Simulation summary

Fe2PtPdNi8 in P2/m, No. 10 by PBE -> shortest Ni–neighbor distance in the first coordination shell 2.477 Å, longest Ni–X distance (X = first-shell neighbor) 2.674 Å
LuAuSn in P63mc, No. 186, at 6 GPa by WC -> Fermi-level density of states 0.148 states/eV per atom
calcite-type aluminum orthoborate, +3% isotropic strain within the (0001) plane by GW (G0W0 from PBE) -> theoretical Eg (direct) 8.407 eV
W2MoTaS8 in P-6m2, No. 187 by PBE+D3(BJ) -> formation energy per atom -1.01 eV atom⁻¹
KCrP2S7 in C2, No. 5 by PBE -> a-axis length 8.641 Å, b-axis lattice constant 9.791 Å, cell parameter along the c axis 6.592 Å, crystal density 2.265 g cm⁻³, mean nearest-neighbor separation 2.208 Å, conventional unit-cell parameter β 97.05 ° [lab value: a = 8.515, b = 9.585, c = 6.305 Å (X-ray diffraction, on the paper's own axes)]
InBNSb in P3m1, No. 156, -0.75% isotropic strain within the (11-20) plane by PET-MAD-S 1.6 (machine-learned potential) -> strain energy 1.352 meV per atom, mean in-plane normal stress in the tension-positive convention -1.641 GPa
CdSn3O4, two-dimensional structure, uniaxially strained in-plane by +1%, normal to a shortest lattice vector by LDA (remark: doubtful) -> me* 2.29 mₑ
La3ScO6 in P3m1 by PBE0 -> theoretical VBM–CBM gap 5.82 eV
NbMoCo6 in P-6m2, No. 187 by BLYP -> density of states within about 0.2 eV of the Fermi energy 0.903 states/eV per atom, degree of spin polarisation around EF 9.61 %, highest spin moment of any atom 0.349 Bohr magnetons
W2MoSi6 in C2/m, +0.5% biaxial strain in the (001) plane by PBEsol -> longest W–X distance (X = first-shell neighbor) 2.626 Å, relative change in the (001) interplanar spacing -0.175 %
SiGe7 in Pmm2, No. 25 by r2SCAN -> theoretical VBM–CBM gap 0.49 eV
TaW2Mo3 in Pm, -0.75% uniaxial strain along [100] by PBEsol -> longest Mo–X distance (X = first-shell neighbor) 3.215 Å, strain averaged over the two transverse directions 0.237 %
HgZrNSb in P3m1, No. 156 by PBE -> crystal density 6.590 g cm⁻³, mean nearest-neighbor separation 2.302 Å, a-axis length 4.610 Å
B4N3As in P3m1, No. 156 by MS2 -> density of states within about 0.2 eV of the Fermi energy 0.194 states/eV per atom
HfZrCN in P3m1 by PET-OMat-S (machine-learned potential) -> elastic modulus C44 117.0 GPa, Poisson's ratio from the Hill-averaged bulk and shear moduli 0.240, vL (polycrystal) 6.517 km s⁻¹, isotropic aggregate VS 3.812 km s⁻¹, ΘD (elastic) 543.9 K
scandium aluminate in R3m, No. 160 by rev-vdW-DF2 -> directionally averaged hole effective mass (harmonic mean) 0.889 mₑ
Sn3Se4Te2 in P-3m1 by PBE (remark: doubtful: it includes the strain energy of another functional's geometry) -> formation energy per atom -0.23 eV atom⁻¹
Pb2SSe in R-3m by PBEsol -> formation energy per atom -0.54 eV atom⁻¹
calcium digermanide in Cmmm, No. 65 by LDA -> density of states within about 0.2 eV of the Fermi energy 0.371 states/eV per atom, average electron speed at the Fermi level 7.612 10⁵ m/s
AgCu3O2 in R-3m, No. 166, at 16 GPa by vdW-DF-cx -> volume per atom 12.3 Å^3/atom
TaO4 in P4/mcc, No. 124 by MACE-MPA-0 (machine-learned potential) -> formation energy per atom -1.32 eV atom⁻¹
perovskite lanthanum lutetium oxide, uniaxial [001] strain of +3%, laterally clamped by PBE0@PBE -> theoretical Eg (direct) 7.961 eV [lab value: unstrained LaLuO3 (perovskite, Pnma): optical gap 5.6 eV]
Cd3SSeTe in Imm2, +2% biaxial strain in the (001) plane, other dimensions held by PBE -> mean nearest-neighbor separation 2.709 Å, shortest Te–neighbor distance in the first coordination shell 2.860 Å, longest Te–X distance (X = first-shell neighbor) 2.861 Å
ZnSiPBi in R3m, No. 160 by PBE+SOC -> theoretical VBM–CBM gap 0.00 eV
NiAs-type nickel(II) telluride in P63/mmc, No. 194, +1% isotropic strain within the (0001) plane by PBEsol -> lowest optical-branch frequency at the BZ center (negative for an imaginary mode) 88.56 1/cm
Ga2BP3 in Imm2, No. 44 by PBE+D4 -> me* 0.34 mₑ
RuCo2TiSi8 in P4/mmm by SevenNet-l3i5 (machine-learned potential) (remark: without LO-TO splitting) -> highest optical phonon frequency at Γ 437 1/cm
HfW3C2 in P63/mmc by PET-OMAD-S (machine-learned potential) (remark: doubtful: the cell is unstable against strain in DFT) -> G_Hill 38.99 GPa, polycrystalline Young's modulus (Hill) 110.8 GPa, elastic modulus C11 276.7 GPa, elastic modulus C12 222.4 GPa, elastic modulus C13 189.0 GPa, elastic modulus C33 362.3 GPa
Al3NPAs in P3m1, No. 156, -0.8% isotropic strain within the (0001) plane by CHGNet 0.3.0+D3(BJ) (machine-learned potential) (remark: doubtful: it relaxed to a cell whose proportions differ from the given one's by over 8%) -> strain energy 0.258 meV per atom, mean in-plane normal stress in the tension-positive convention -0.373 GPa
Cs2ScTlCl6 in Fm-3m, No. 225, +1.6% isotropic strain within the (001) plane by rSCAN -> theoretical Eg (direct) 3.725 eV
NaGe2 in P-3m1 by PBEsol -> bulk modulus B0 32 GPa
TaNbCo6 in P4/mmm, No. 123, under uniaxial strain of +1.5% in the [001] direction by PBEsol -> density of states within about 0.2 eV of the Fermi energy 1.012 states/eV per atom, strain energy 2.292 meV per atom, uniaxial stress (+ tensile, − compressive) 4.265 GPa